Simulation summary

Q: What does HSE12 give for Se$_5$SrY$_4$ [R-3m, no. 166]?
A: The electronic DOS in a window of about ±0.4 eV centered on the Fermi energy is 0.315 states/eV per atom.

Task: estimate the hybrid DFT (HSE06) result for CdGa4P4S [Cm].
Answer: calculated E$_{gap}$ 2.37 eV

Task: estimate the hybrid DFT (HSE06) result for a Cu atom occupying a Zn lattice site in CLaZn [C2/m, no. 12] (substitution level 1/8).
Answer: electronic DOS in a window of about ±0.4 eV centered on the Fermi energy 0.574 states/eV per atom

Q: What does rev-vdW-DF2 give for BrCl$_3$O$_2$Os$_2$ [C2, no. 5]?
A: The ΔH$_f$ is -0.77 eV/atom.

Task: estimate the MACE-MPA-0 (machine-learned potential) result for a (100) slab of GaSc$_5$Te$_4$ [I4/m, no. 87] (9.1 Å thick).
Answer: surface energy σ 0.71 J/m²

Q: What does DFT (LDA) give for Cd$_5$S$_3$Se$_2$ [Immm, no. 71] (remark: doubtful: it includes the strain energy of another functional's geometry)?
A: The ΔH$_f$ is -0.52 eV/atom.

Q: What does r2SCAN-L give for a neutral vacant Sn site (next to 4 S and 2 Se) in S$_3$Se$_4$Sn$_4$Te [Pm, no. 6] (24-atom simulation cell, with respect to the elemental phases) (remark: doubtful: it includes the strain energy of another functional's geometry)?
A: The defect formation energy is 4.08 eV.

Experiment gives CrPS4 (C2/m) an ordered moment of 2.8 μB (for Cr, 3 K, neutron powder diffraction).
Task: estimate the DFT (LDA) result for CrPS$_4$ [C2/m, no. 12].
Answer: largest on-site spin moment 2.528 μB

Task: estimate the DFT (r2SCAN) result for a Bi atom occupying a Si lattice site in thortveitite-type O$_7$Sc$_2$Si$_2$ (substitution level 1/8).
Answer: energy of substitution 8.61 eV

Q: What does DFT (PBEsol) give for CaMg6In4 [P-6m2]?
A: The electronic DOS in a window of about ±0.4 eV centered on the Fermi energy is 0.374 states/eV per atom.

Q: What does hybrid DFT (HSE06) give for a (010) slab of Mg$_2$Se$_3$TeZn$_2$ [Cm, no. 8] (6.3 Å thick)?
A: The calculated E$_{gap}$ is 3.14 eV.

Task: estimate the r2SCAN+rVV10 result for AuTlBr4 [C2/m].
Answer: atomic volume 32.4 Å³ per atom

Q: What does hybrid DFT (HSE06) give for an ultrathin sheet of CoC$_4$N$_2$H$_4$Cl$_2$ [Cmmm, no. 65] (2-layer stack)?
A: The magnetization M is 0.23 Bohr magnetons per atom.

Task: estimate the hybrid DFT (HSE06) result for a neutral vacant As site (next to 4 In) in As$_3$Ga$_5$In$_3$P$_5$ [Pmm2, no. 25] (32 atoms per supercell).
Answer: calculated largest eigenvalue gap in the neighborhood of the Fermi level 0.390 eV and calculated HOMO-LUMO energy gap ΔE$_{HL}$ 0.000 eV

Q: What does DFT (LDA) give for a neutral vacant Te site (site 1 of 4) in HgSeTe$_2$Zn$_2$ [P1, no. 1] (24-atom simulation cell, with respect to the elemental phases)?
A: The defect formation energy is 1.88 eV.

Q: What does DFT (r2SCAN) give for CrKTe$_2$ [R-3m, no. 166]?
A: The mass density is 4.846 g/cm³, the average distance from each atom to its closest neighbor is 2.970 Å and the average nearest-neighbor distance around K (CN = 12) is 3.819 Å.

Task: estimate the HSE12s result for a (010) slab of Au$_2$CsP [Cmcm, no. 63] (7.2 Å thick).
Answer: calculated E$_g$ (direct) 1.655 eV

Q: What does hybrid DFT (HSE06) give for the (010) surface of GdSeO3Cl [Pnma] (10.5 Å film) (remark: doubtful: it includes the strain energy of another functional's geometry)?
A: The surface energy σ is 0.37 J/m².

Q: What does hybrid DFT (HSE06) give for a (11-20) slab of C$_2$N$_2$NbTi$_3$ [R3m, no. 160] (4.6 Å thick)?
A: The electronic DOS in a window of about ±0.2 eV centered on the Fermi energy is 0.309 states/eV per atom.

Q: What does HSEsol give for a (100) slab of Al$_2$LaNiRh [P4/nmm, no. 129] (4.3 Å thick)?
A: The E$_{vac}$ − E$_F$ is 2.62 eV.

Task: estimate the DFT (PBEsol) result for LaSn$_4$Y$_3$ [Cm, no. 8].
Answer: atomic volume 27.7 Å³ per atom

Q: What does DFT (PBEsol) give for a (100) slab of PdSr$_2$ [I4/mcm, no. 140] (7.4 Å thick)?
A: The surface energy σ is 0.36 J/m².

Q: What does GAM give for a (11-20) slab of F$_6$KP [R-3, no. 148] (3.7 Å thick)?
A: The EA is 1.48 eV.

Task: estimate the DFT (r2SCAN) result for Pd2SeS3 [P21].
Answer: length of lattice vector a 5.650 Å, unit-cell parameter b 5.541 Å and unit-cell parameter c 8.010 Å